HSE06 predicts that Al2O8PSb (Cmmm) has a calculated band gap of 3.98 eV.

HSE12s predicts that CdMgPbSe4Zn (I-4) has a calculated band gap of 1.91 eV.

PBEsol predicts that MgO (Fm-3m) (-2% uniaxial strain along [001]) has a volume of 9.3 Å3/atom. In experiments on unstrained MgO (Fm-3m), the volume is 9.34 Å³/atom (diffraction).

r²SCAN predicts that Al2AsGaP2 (I-4m2) (+3% biaxial strain in the (001) plane) has a volume of 21.8 Å3/atom.

vdW-DF3-opt2 predicts that TaW5 (Cmmm) (-3.6% uniaxial strain along [001]) has a calculated band gap of 0.00 eV.

rev-vdW-DF2 predicts that InLuS2 (P63/mmc) (remark: doubtful: it includes the strain energy of another functional's geometry) has an E_form of -1.59 eV/atom.

GW (G0W0@PBE) gives B3 OZn a calculated smallest direct gap of 1.797 eV. Experimentally, it has a band gap of 3.27 eV (zinc blende).

PBEsol predicts that CuIn4Ni3 (Im-3m) has a minimum optical phonon frequency ω_min at the Γ point (imaginary modes negative) of 21.69 cm⁻¹.

r²SCAN gives cristobalite-type AlO4P (I-4) a minimum optical phonon frequency ω_min at the Γ point (imaginary modes negative) of 123.5 cm⁻¹.

rev-vdW-DF2 gives S2Zr (P63mc) (+1.2% uniaxial strain along [0001]) a strain energy per atom of 0.310 meV atom⁻¹ and a longitudinal stress in uniaxial tension (+) or compression (−) of 0.369 GPa.

SOGGA11 gives Al3Ru (Pm-3n) (remark: without LO-TO splitting) a highest optical phonon frequency at Γ of 546 cm⁻¹.

PBEsol gives CoN (F-43m) (at 3 GPa) an average DOS within approximately ±0.2 eV of the Fermi level of 0.700 states/eV per atom and a ⟨v_F⟩ of 5.081 10⁵ m/s.

optB88-vdW gives CoSi2 (I4/mcm) a minimum optical phonon frequency ω_min at the Γ point (imaginary modes negative) of 174.2 cm⁻¹.

r2SCAN+D3(BJ) gives fcc Ir (Fm-3m) an average DOS within approximately ±0.2 eV of the Fermi level of 0.875 states/eV per atom, a ⟨v_F⟩ of 8.204 10⁵ m/s, a ħω_p (directional average) of 10.88 eV and an orientationally averaged ρλ figure of merit of 3.716 10⁻¹⁶ Ω m². In experiments on Ir (Fm-3m), the product of resistivity and mean free path is 3.8 10⁻¹⁶ Ω m² (film, 295 K, by Fuchs' model, Fuchs-Sondheimer fit of resistivity against thickness).

SOGGA gives CGe4Sn (I-4m2) (at 1 GPa) a volume of 19.9 Å3/atom.

HSE06 gives MgSe3Si (R-3) a calculated smallest direct gap of 1.836 eV.

r²SCAN gives AuCa2Zn3 (R-3m) an intrinsic resistivity at 300 K of 15.5 micro-ohm cm.

PBEsol gives LaMnSi3 (I4mm) an E_form of -0.55 eV/atom.

r²SCAN gives Al6PdY2 (P-3m1) an intrinsic resistivity at 300 K of 30.2 micro-ohm cm.

HSE06 gives CdO5SiSn (C2/c) (-2.4% uniaxial strain along [001]) a calculated band gap of 4.27 eV.

PBEsol predicts that Ag2AuIn (F222) has a volume of 17.8 Å3/atom.

PBEsol predicts that AuCu5Pt2 (I4/mmm) has a minimum optical phonon frequency ω_min at the Γ point (imaginary modes negative) of 26.46 cm⁻¹, a phonon-limited in-plane resistivity ρ_ab at 300 K of 3.350 micro-ohm cm, a phonon-induced electrical resistivity in the c direction at 300 K of 2.927 micro-ohm cm, a λ of 0.114 and an average distance an electron travels between collisions at 300 K of 33.81 nm.

r²SCAN predicts that AgCsMgTe2 (I-4m2) has a volume of 34.0 Å3/atom.

PBEsol+DMFT predicts that Mo (Fddd) has a largest lasting magnetic moment of any d shell in the paramagnetic regime of 0.033 μB, a largest instantaneous d-shell magnetic moment of 1.754 μB and a quasiparticle mass enhancement of 1.106.

ωB97X predicts that K2Se4TaTl (I-42m) (-2.4% biaxial strain in the (001) plane) has a calculated band gap of 7.34 eV.

r²SCAN gives YNi3Zn2 (P6/mmm) a minimum optical phonon frequency ω_min at the Γ point (imaginary modes negative) of -35.41 cm⁻¹.

PBEsol gives Ag3F7Sn (Cm) (at 8 GPa) a volume of 12.5 Å3/atom.

PET-OMAD-S+D3(BJ) (machine-learned potential) gives Pt3S3Se5Zr (Pm) (remark: doubtful: it relaxed to a cell whose proportions differ from the given one's by over 8%; without LO-TO splitting) a highest optical phonon frequency at Γ of 377 cm⁻¹.

PBEsol predicts that YHfPt4Ga2 (P-6m2) has an intrinsic resistivity at 300 K of 23.5 micro-ohm cm.

SevenNet-l3i5 (machine-learned potential) predicts that BaN3Tc (Cmcm) has a G_VRH of 24.04 GPa, an E_VRH of 63.69 GPa, a Hill-averaged Poisson ratio of 0.325, a longitudinal sound speed in the polycrystalline material of 4.124 km s⁻¹, an aggregate shear-wave velocity V_S of 2.102 km s⁻¹ and a Debye temperature from elastic constants of 273.1 K.

PBEsol gives Mg2N2Zn (I4/mmm) (+1% uniaxial strain along [100]) (remark: without LO-TO splitting) a highest optical phonon frequency at Γ of 724 cm⁻¹.

evGW0@r2SCAN gives tetradymite-type Sb2SeTe2 (+6.75% shear strain between [1-100] and [0001]) a calculated band gap of 0.29 eV. Measurements on unstrained Sb2SeTe2 (R-3m) find a band gap of 0.34 eV (296 K, optical transmission).